[rev-vdW-DF2] hexagonal ReWS₂Te₂ (P6̄m2, hexagonal): density of states within about 0.2 eV of the Fermi level = 0.326 states/eV per atom
[HSE06@PBE] tetragonal lanthanum niobate (LaNbO₄) (P4̄m2, tetragonal): calculated band gap = 3.4 eV; vs measured: LaNbO4 (monoclinic fergusonite, C2/c): band gap 4.35 eV (powder, UV-vis diffuse reflectance)
[PW91] tetragonal GaZn₂CuS₄ (I4̄2m, tetragonal): calculated band gap = 1.3 eV
[PBEsol] tetragonal TiSnSr₂O₆ (P4/mmm, tetragonal): density = 5.774 g/cm³, mean distance to the nearest neighbour = 2.120 Å, lattice constant a = 3.984 Å, lattice constant c = 7.933 Å, mean distance from the Sn site to its 6 nearest neighbours = 2.013 Å
[PBE] orthorhombic WTa₃Se₈ (Imm2, orthorhombic): calculated band gap = 0.0 eV
[PBEsol] tetragonal BiYNa₂Sb (P4/nmm, tetragonal): energy of formation = -0.3 eV/atom
[GW (G₀W₀@PBE)] trigonal mercuric selenide (HgSe) (P3₂21, trigonal): calculated band gap = 1.9 eV; vs measured: HgSe (F-43m): band gap 0.0 eV (zero-gap material)
[PET-MAD-S 1.6 (machine-learned potential)] monoclinic Hf₂S₃O (P2₁, monoclinic), under biaxial strain of -1.6% in the (100) plane: energy relative to the unstrained cell = 4.653 meV/atom, mean in-plane stress, positive in tension = -2.530 GPa
[PBE] tetragonal BiCd₂Ba₂AsF₂ (P4mm, tetragonal), under biaxial strain of -0.5% in the (001) plane: hole mass (harmonic mean over directions) = 0.247 m_e, energy relative to the unstrained cell = 0.274 meV/atom, mean in-plane stress, positive in tension = -0.364 GPa
[PBEsol] orthorhombic Al₈WTaTi₂ (Imm2, orthorhombic), uniaxial [100] strain of +1.5%: volume = 16 Å³/atom
[PBEsol] InGaScAlO6 (R3): calculated smallest direct gap = 3.385 eV
[PBEsol] chalcopyrite AIS (I4̄2d, tetragonal), under biaxial strain of +1% in the (110) plane (remark: doubtful: the gap is so narrow that the bands may be inverted): mean electron mass = 0.06 m_e